Y2Rh3Sn5 (Cmc21): theory against experiment

Resistivity at 300 K: calculated: r²SCAN 41.53 μΩ cm; GGA-PBEsol 41.85 μΩ cm | measured: 48 μΩ cm (polycrystal, 290 K, cast sample)
Volume: calculated: GGA-PBEsol 20.52 Å³/atom; r²SCAN 21.01 Å³/atom; r2SCAN+rVV10 20.76 Å³/atom; GGA-PBE 21.42 Å³/atom | measured: 20.57 Å³/atom (diffraction)
Band gap: calculated: r²SCAN 0.00 eV; GGA-PBE 0.00 eV; GGA-PBEsol 0.00 eV; r2SCAN+rVV10 0.00 eV | measured: 0 eV (metallic, no gap)